Computed values

1. C6H12BO4N2Br (space group P1): r²SCAN+rVV10 volume 10.2 Å³/atom; vs experiment: volume 10.85 Å³/atom (293 K, diffraction)
2. Cu2 Ge4 Y3 (space group C2/m): r2SCAN volume 19.7 Å³/atom
3. O21 P6 Sc1 Ta2 (space group P2_1/c): r2SCAN volume 13.8 Å³/atom
4. Al12 Ca1 Pt6 (space group R-3m): r2SCAN volume 17.0 Å³/atom
5. La1 N4 Sr1 Tc1 (space group P2_1/m): r2SCAN volume 17.2 Å³/atom
6. Br2 Hg1 I2 Tl2 (space group Ama2): r²SCAN+rVV10 volume 35.9 Å³/atom
7. C4H3O2N2I (space group P2_1): r²SCAN+rVV10 volume 12.4 Å³/atom; vs experiment: volume 12.92 Å³/atom (298 K, diffraction)
8. SrS2 (space group Immm): r²SCAN+rVV10 volume 26.3 Å³/atom